[DFT (r2SCAN)] RuMo₂Se₄ (P1, No. 1): volume per atom = 21.7 Å³/atom
[DFT (r2SCAN)] triclinic Mg₂B₂O₅: calculated density = 2.92 g/cm³, ΔE vs. competing phases = -17 meV per atom, E_coh = 6.18 eV per atom [expt.: density 2.92 g/cm³ (triclinic)]
[hybrid DFT (HSE06)] AgCl (R3m, No. 160): calculated bandgap = 1.31 eV [expt.: AgCl (Fm-3m): band gap 3.2 eV (298 K)]
[hybrid DFT (HSE06)] AuPO3 (Ima2): volume per atom = 20.9 Å³/atom
[r²SCANh] SrAgO2 (P4/mmm): volume per atom = 14.7 Å³/atom
[DFT-PBE] CaFe₂P₂ (I4/mmm, No. 139): calculated density = 4.88 g/cm³, ΔE vs. competing phases = -101 meV per atom, E_coh = 4.60 eV per atom, N(E_F) = 0.38 per eV per atom
[DFT (r2SCAN)] PaCo2Ga2 (I4/mmm): formation enthalpy = -0.27 eV per atom
[DFT (r2SCAN)] MgPb (P6̄m2, No. 187): calculated density = 7.28 g/cm³, E_coh = 2.29 eV per atom, N(E_F) = 0.40 per eV per atom
[DFT (r2SCAN)] NbReOs2 (Cmcm): formation enthalpy = -0.03 eV per atom
[evGW0 from PBE] IrPSe (Pca21): minimum direct band gap (evGW0) = 2.59 eV
[DFT (r2SCAN)] tetragonal Mn₂RhSn: calculated density = 8.74 g/cm³, E_coh = 4.12 eV per atom
[DFT-PBE] Li₂SrCa₂ (P4₂/mnm, No. 136): volume per atom = 36.0 Å³/atom
[r²SCAN+rVV10] KLi₂WO₃F₃ (Immm, No. 71): shear modulus of elasticity = 28 GPa, Young's modulus = 72 GPa
[r²SCAN+U] NiAs2O6 (P-31m): calculated density = 5.76 g/cm³, ΔE vs. competing phases = -60 meV per atom
[DFT-PBE] Ho₃Mg₃RhAu₂ (P6̄2m, No. 189): volume per atom = 22.1 Å³/atom
[DFT (r2SCAN)] Rb₂TcOF₄ (P4/mmm, No. 123): formation enthalpy = -2.61 eV per atom
[LDA against the same mixture] Cs3MnF5 (P4/mmm), compare: mixture: formation energy with respect to competing phases (LDA) = 3 meV per atom
[r²SCAN+rVV10] NdIn4Te5 (R-3m): volume per atom = 32.0 Å³/atom
[an optimally tuned hybrid with spin-orbit coupling] BiCdO2I (Amm2): calculated bandgap = 2.85 eV [expt.: BiCdO2I (alloy, I4/mmm): band gap 2.52 eV (nanostructure, optical absorption edge)]
[a test of r²SCAN+U's magnetic order (no splitting calculated)] SrCrF₄ (I4/mcm, No. 140): average altermagnetic spin splitting (HSE06) = 0.000 eV
[r²SCAN+rVV10] KSrTiOsO₆ (F4̄3m, No. 216): volume per atom = 11.8 Å³/atom
[DFT (r2SCAN)] NiBrCl (Pmn2₁, No. 31): total magnetic moment per atom = 0.00 Bohr magnetons per atom
[DFT (r2SCAN)] NaMgGaH₆ (P3̄1c, No. 163): total magnetic moment per atom = 0.00 Bohr magnetons per atom
[DFT-PBE] Na₄TeO₅ (C2/c, No. 15): total magnetic moment per atom = 0.00 Bohr magnetons per atom
[r²SCAN+U+rVV10] Ni₂CrO₅ (I4₁/amd, No. 141): formation enthalpy = -1.38 eV per atom
[DFT (r2SCAN)] Li₃Mo₆S₈ (R3, No. 146) (remark: the magnetic order is undecided): total magnetic moment per atom = 0.06 Bohr magnetons per atom
[r²SCAN+rVV10] TeI₂ (Pnma, No. 62): total magnetic moment per atom = 0.00 Bohr magnetons per atom
[DFT-PBE] GdCu₃ (Cmcm, No. 63): total magnetic moment per atom = 0.00 Bohr magnetons per atom
[hybrid DFT (HSE06)] SrMnP₂ (Amm2, No. 38): E_g (HSE06) = 0.58 eV
[r²SCAN+U] MnHfO₃ (R3̄c, No. 167): formation enthalpy = -3.08 eV per atom
[r²SCAN+rVV10] YCuSiSe₄ (I4̄, No. 82): volume per atom = 22.8 Å³/atom
[r²SCAN+U] Na2Ni3RuO8 (P-1): formation enthalpy = -1.24 eV per atom